Computed values

AlGa2InSb4 (I-4); r2SCAN; transverse speed of sound in a polycrystal 2.418 km/s; elastic Debye temperature 255.9 K
HgBe3Te4 (P-43m); SCAN+rVV10; formation energy -0.31 eV per atom
Ga3ZnBa (I4mm); PBEsol; calculated band gap 0.00 eV
PdCo2Ni (P4mm); AM05+SOC; net magnetic moment 1.09 μB per atom
SnGeBi2Te5 (R3m); rVV10; formation energy -0.19 eV per atom
Pb2ZnSnTe4 (R3m); PET-MAD-S 1.6 (machine-learned potential); formation energy -0.38 eV per atom
CuAg (I4_1/amd); MS1; density of states within about 0.2 eV of the Fermi level 0.281 states/eV per atom; mean Fermi velocity 12.24 10⁵ m/s
InLiK2Br2Cl4 (P1); PBEsol; shear modulus (Hill average) 5.11 GPa; Young's modulus (Hill average) 13.34 GPa; Poisson's ratio (Hill average) 0.305; longitudinal speed of sound in a polycrystal 2.656 km/s; transverse speed of sound in a polycrystal 1.406 km/s
α-dilithium oxide, +1.6% biaxial strain in the (110) plane; r2SCAN+D3(BJ)-ATM; lowest optical phonon at the zone centre (negative if imaginary) 433.3 cm⁻¹; mean electronic relative permittivity 2.738; long-wavelength refractive index (mean over directions) 1.655 [measured: unstrained Li2O (Fm-3m): electronic permittivity = 2.68 (infrared reflectivity); unstrained Li2O (antifluorite (C1), Fm-3m): refractive index = 1.644 (at 589 nm)]
Al2Cu2Se3Te (C2); PBEsol; hole mass (harmonic mean over directions) 0.274 m_e; shear modulus (Hill average) 28.37 GPa; Young's modulus (Hill average) 74.80 GPa; Poisson's ratio (Hill average) 0.319; longitudinal speed of sound in a polycrystal 4.608 km/s
Ta4ScHf (F-43m); BEEF-vdW; formation energy 0.20 eV per atom
Sr2GeO4 (strontium orthogermanate) (P2_1/m); r2SCAN+rVV10; formation energy -2.73 eV per atom
NbMo6 (R-3m); HSE12s; density of states within about 0.2 eV of the Fermi level 0.367 states/eV per atom
In3Zr5 (Cmmm), on the lattice of Ti5In3; r2SCAN; lowest optical phonon at the zone centre (negative if imaginary) 69.41 cm⁻¹
PtScP (F-43m); PBEsol (remark: doubtful: the gap is so narrow that the bands may be inverted); mean electron effective mass 0.06 electron masses
rock-salt MgSe (Fm-3m); DD-r2SCANH; calculated band gap 3.23 eV [measured: MgSe (zinc blende, F-43m): band gap = 4.05 eV (300 K)]